Calculated properties

In2HfZrSi2 (P-3m1), at 4 GPa / DFT-PBE / lattice constant a: 4.750 Å / lattice constant c: 5.763 Å / density: 8.191 g/cm³ / mean distance to the nearest neighbour: 2.789 Å / shortest distance from Si to its first shell of neighbours: 2.743 Å / longest distance from Si to its first shell of neighbours: 3.115 Å
cubic indium mononitride / DFT-PBE / lattice constant a: 5.039 Å / density: 6.689 g/cm³ / mean distance to the nearest neighbour: 2.182 Å / shortest distance from In to its first shell of neighbours: 2.182 Å / longest distance from In to its first shell of neighbours: 2.182 Å; vs experimental value: a = 4.98 Å (cubic, 300 K), density 6.97 g/cm³ (cubic, X-ray)
Mg2CdZn2O5 (R3m, #160) / DFT-PBE / lattice constant a: 3.320 Å / lattice constant c: 41.32 Å / density: 4.695 g/cm³ / mean distance to the nearest neighbour: 2.008 Å / shortest distance from Cd to its first shell of neighbours: 2.175 Å / longest distance from Cd to its first shell of neighbours: 2.236 Å
InGaAlN3 (Cm) / DFT-PBE / lattice constant a: 12.23 Å / lattice constant b: 3.294 Å / lattice constant c: 7.855 Å / density: 5.514 g/cm³ / mean distance to the nearest neighbour: 1.958 Å / β of the conventional cell: 105.1 °
YNbO4 (Cmmm) / DFT-PBEsol / lattice constant a: 6.891 Å / lattice constant b: 7.091 Å / lattice constant c: 3.215 Å / density: 5.196 g/cm³ / mean distance to the nearest neighbour: 2.018 Å / shortest distance from O to its first shell of neighbours: 1.938 Å; vs experimental value: YNbO4 (β-fergusonite, C2/c): density 5.57 g/cm³ (calculated from cell)
Li3CuC2O6 (C2/m, #12), at 12 GPa / DFT-PBE / lattice constant a: 8.379 Å / lattice constant b: 4.951 Å / lattice constant c: 5.330 Å / density: 3.375 g/cm³ / mean distance to the nearest neighbour: 1.523 Å / mean distance from the Cu site to its 4 nearest neighbours: 2.051 Å
Sr2TiSnO6 (P4mm), +1.5% biaxial strain in the (001) plane / DFT (LDA) / lattice constant a: 5.638 Å / lattice constant c: 3.929 Å / density: 5.822 g/cm³ / mean distance to the nearest neighbour: 2.091 Å / shortest distance from Sn to its first shell of neighbours: 1.960 Å / longest distance from Sn to its first shell of neighbours: 2.040 Å
Sc5AlN6 (C2/m, #12), uniaxial strain ε = -1% along [100] / DFT-PBE / lattice constant a: 16.15 Å / lattice constant b: 3.147 Å / lattice constant c: 5.467 Å / density: 4.244 g/cm³ / mean distance to the nearest neighbour: 2.195 Å / shortest distance from N to its first shell of neighbours: 2.140 Å
K2AgSbCl6 (Fm-3m, #225), at 1 GPa / DFT-PBEsol / lattice constant a: 10.36 Å / density: 3.106 g/cm³ / mean distance to the nearest neighbour: 2.798 Å / shortest distance from K to its first shell of neighbours: 3.664 Å / longest distance from K to its first shell of neighbours: 3.664 Å / change in volume: -2.862 %
WTaAg2 (Imm2, #44), at 3 GPa / DFT-PBEsol / lattice constant a: 3.018 Å / lattice constant b: 4.839 Å / lattice constant c: 9.125 Å / density: 14.46 g/cm³ / mean distance to the nearest neighbour: 2.663 Å
Y2InGaO6 (P-6m2) / DFT-PBE / lattice constant a: 3.629 Å / lattice constant c: 11.97 Å / density: 5.575 g/cm³ / mean distance to the nearest neighbour: 2.083 Å / shortest distance from O to its first shell of neighbours: 1.879 Å / longest distance from O to its first shell of neighbours: 2.322 Å
Sr2ZrSnO6 (P4/mmm) / DFT-PBEsol / lattice constant a: 4.102 Å / lattice constant c: 8.135 Å / density: 5.837 g/cm³ / mean distance to the nearest neighbour: 2.202 Å
HfZr2SiO8 (I-4, #82), at 10 GPa / DFT-PBE / lattice constant a: 4.922 Å / lattice constant c: 10.32 Å / density: 6.866 g/cm³ / mean distance to the nearest neighbour: 1.876 Å / shortest distance from Si to its first shell of neighbours: 1.666 Å / longest distance from Si to its first shell of neighbours: 1.666 Å
RbAlSiO4 (P63, #173) / DFT-PBE / lattice constant a: 5.338 Å / lattice constant c: 8.896 Å / density: 3.094 g/cm³ / mean distance to the nearest neighbour: 1.861 Å; vs experimental value: RbAlSiO4 (Pna21): density 3.14 g/cm³
Fe5Ni (Cmmm, #65), uniaxial strain ε = -1% along [100] / DFT-PBEsol / lattice constant a: 2.784 Å / lattice constant b: 3.937 Å / lattice constant c: 11.84 Å / density: 8.647 g/cm³ / mean distance to the nearest neighbour: 2.410 Å / shortest distance from Ni to its first shell of neighbours: 2.409 Å
Ta5NbN6 (R3), at 3 GPa / DFT-PBEsol / lattice constant a: 5.392 Å / lattice constant c: 18.11 Å / density: 11.82 g/cm³ / mean distance to the nearest neighbour: 1.964 Å / shortest distance from N to its first shell of neighbours: 1.961 Å / longest distance from N to its first shell of neighbours: 2.109 Å
Ge2Al2Te5 (P-3m1) / rev-vdW-DF2 / lattice constant a: 4.100 Å / lattice constant c: 16.84 Å / density: 5.671 g/cm³ / mean distance to the nearest neighbour: 2.854 Å
Mg3Zn2O5 (Immm, #71) / DFT-PBE / lattice constant a: 3.036 Å / lattice constant b: 4.281 Å / lattice constant c: 15.14 Å / density: 4.787 g/cm³ / mean distance to the nearest neighbour: 2.126 Å
EuNbF7 (P21/m, #11) / PBE+U / lattice constant a: 4.994 Å / lattice constant b: 7.358 Å / lattice constant c: 6.850 Å / β of the conventional cell: 94.40 °
InGa3Al2P6 (Cm, #8) / DFT-PBE / lattice constant a: 20.51 Å / lattice constant b: 3.944 Å / lattice constant c: 6.832 Å / density: 3.592 g/cm³ / mean distance to the nearest neighbour: 2.392 Å / β of the conventional cell: 109.4 °
Ta3NiAl2B (Fd-3m) / DFT-PBE / lattice constant a: 11.74 Å
In5GaN6 (P3m1, #156), +3% equibiaxial strain in (0001) / DFT-PBEsol / lattice constant a: 3.583 Å / lattice constant c: 16.58 Å / density: 6.556 g/cm³ / mean distance to the nearest neighbour: 2.128 Å / shortest distance from N to its first shell of neighbours: 1.936 Å / longest distance from N to its first shell of neighbours: 2.188 Å
CrTi3ZrN5 (I4mm, #107), -0.8% equibiaxial strain in (001) / DFT-PBEsol / lattice constant a: 3.008 Å / lattice constant c: 21.31 Å / density: 6.146 g/cm³ / mean distance to the nearest neighbour: 2.057 Å / shortest distance from Ti to its first shell of neighbours: 2.002 Å / longest distance from Ti to its first shell of neighbours: 2.272 Å
farringtonite (Mg3P2O8) / DFT-PBE / lattice constant a: 5.116 Å / lattice constant b: 8.321 Å / lattice constant c: 8.941 Å / density: 2.661 g/cm³ / mean distance to the nearest neighbour: 1.655 Å / β of the conventional cell: 120.5 °; vs experimental value: a = 10.215, b = 4.739, c = 5.907 Å (chopinite (Mg-sarcopside), Mg3(PO4)2-II, 298 K, P21/a setting, powder XRD, on the paper's own axes), density 2.76 g/cm³ (farringtonite)
Sb4P3I3 (Pm), at 4 GPa / DFT-PBEsol / lattice constant a: 11.25 Å / lattice constant b: 3.852 Å / lattice constant c: 11.89 Å / density: 6.196 g/cm³ / mean distance to the nearest neighbour: 2.740 Å / shortest distance from Sb to its first shell of neighbours: 2.561 Å
TaSi2C3 (P3m1, #156), +0.5% equibiaxial strain in (11-20) / DFT-PBE / lattice constant a: 3.183 Å / lattice constant c: 16.31 Å / density: 6.362 g/cm³ / mean distance to the nearest neighbour: 1.947 Å / shortest distance from Si to its first shell of neighbours: 1.915 Å / longest distance from Si to its first shell of neighbours: 1.964 Å
GeS (germanium(II) sulfide) (Cmcm, #63) / rev-vdW-DF2 / lattice constant a: 3.866 Å / lattice constant b: 10.80 Å / lattice constant c: 3.866 Å / density: 4.307 g/cm³ / mean distance to the nearest neighbour: 2.387 Å / shortest distance from Ge to another atom: 2.387 Å; vs experimental value: GeS (amorphous): density 3.31 g/cm³ (freshly precipitated powder)
PdSeS (P21/c, #14) / DFT-PBEsol / lattice constant a: 5.676 Å / density: 5.989 g/cm³ / mean distance to the nearest neighbour: 2.277 Å / β of the conventional cell: 90.60 ° / shortest distance from S to its first shell of neighbours: 2.114 Å / longest distance from S to its first shell of neighbours: 2.340 Å
FeCo7 (P4/mmm, #123) / DFT-PBEsol / lattice constant a: 3.471 Å / lattice constant c: 6.973 Å / density: 9.258 g/cm³ / mean distance to the nearest neighbour: 2.445 Å / shortest distance from Fe to its first shell of neighbours: 2.454 Å / longest distance from Fe to its first shell of neighbours: 2.478 Å
Cd2Bi (P63/mmc, #194) / DFT-PBE / lattice constant a: 5.497 Å / lattice constant c: 6.215 Å / density: 8.858 g/cm³ / mean distance to the nearest neighbour: 3.107 Å / shortest distance from Cd to its first shell of neighbours: 3.107 Å / longest distance from Cd to its first shell of neighbours: 3.534 Å
AgF2 (argentic fluoride), freestanding sheet / DFT (r2SCAN) (remark: doubtful) / lattice constant a: 3.811 Å
Zr4CAs4 (I4/mmm, #139) / DFT-PBEsol / lattice constant a: 4.614 Å / lattice constant c: 21.76 Å / density: 4.851 g/cm³ / mean distance to the nearest neighbour: 2.504 Å